Q: What does DFT (r2SCAN) give for Sr4IrO6 (strontium iridium oxide) (R-3c)?
A: The volume is 14.8 Å³/atom.
Experimentally, it has a volume of 14.79 Å³/atom (diffraction).

Q: What does HSE06+D3 give for Y2HfO5 (yttrium hafnium oxide) (Cmcm)?
A: The volume is 15.2 Å³/atom.

Q: What does r2SCAN+U give for K2Cr4O13 (potassium chromium oxide) (Pc)?
A: The volume is 15.9 Å³/atom.
When K2Cr4O13 (Pc) is measured, the volume is 15.71 Å³/atom (173 K, diffraction).

Task: estimate the r2SCAN+rVV10 result for CuAlSeS (I2_12_12_1).
Answer: volume 19.7 Å³/atom